DFT results

hexagonal SnAuPr (space group P6_3mc, hexagonal), using the PrAuGe cell parameters by HSE => density of states N(E) averaged over approximately E_F ± 0.2 eV 0.132 states/eV per atom, spin polarization P close to the Fermi level 63.82 %, maximum site-projected spin moment 1.996 Bohr magnetons
orthorhombic AuNb4 (space group Fmmm, orthorhombic) by HSE => density of states N(E) averaged over approximately E_F ± 0.2 eV 0.726 states/eV per atom
tetragonal CuAg2Mg (space group I4/mmm, tetragonal) by r²SCAN+SOC => density of states N(E) averaged over approximately E_F ± 0.2 eV 0.282 states/eV per atom, mean magnitude of the group velocity on the Fermi surface 12.63 10⁵ m/s
cubic Mo (space group Im-3m, cubic), under biaxial strain of +1.6% in the (110) plane by vdW-DF-cx => density of states N(E) averaged over approximately E_F ± 0.2 eV 0.643 states/eV per atom, mean magnitude of the group velocity on the Fermi surface 7.732 10⁵ m/s, isotropically averaged Drude plasma energy 8.620 eV, direction-averaged ρλ 5.998 10⁻¹⁶ Ω m², E_strained − E_unstrained 11.03 meV/atom, mean in-plane stress (negative in compression) 6.955 GPa; vs observed: Mo (Im-3m): product of resistivity and mean free path 7.7 10⁻¹⁶ Ω m² (film, 295 K, by Fuchs' model, Fuchs-Sondheimer fit of resistivity against thickness); unstrained Mo (Im-3m): plasma energy 5.78 eV (from infrared Drude fit, optical)
orthorhombic Ni3Sr2 (space group Immm, orthorhombic) by r²SCAN => density of states N(E) averaged over approximately E_F ± 0.2 eV 0.642 states/eV per atom, G_H 23.27 GPa, E_VRH 60.19 GPa, VRH Poisson's ratio 0.293, speed of sound (longitudinal, polycrystalline) 3.722 km/s, aggregate shear-wave velocity V_S 2.013 km/s
orthorhombic Cu2Ca3 (space group Immm, orthorhombic) by GGA-PBEsol => density of states N(E) averaged over approximately E_F ± 0.2 eV 0.769 states/eV per atom, isotropically averaged Drude plasma energy 4.220 eV, direction-averaged ρλ 14.54 10⁻¹⁶ Ω m²
orthorhombic Pd4Ca2SiGeSb2 (space group Amm2, orthorhombic) by HSE => density of states N(E) averaged over approximately E_F ± 0.2 eV 0.327 states/eV per atom
cubic AgPdY2 (space group Fm-3m, cubic) by WC => density of states N(E) averaged over approximately E_F ± 0.2 eV 0.718 states/eV per atom, mean magnitude of the group velocity on the Fermi surface 5.124 10⁵ m/s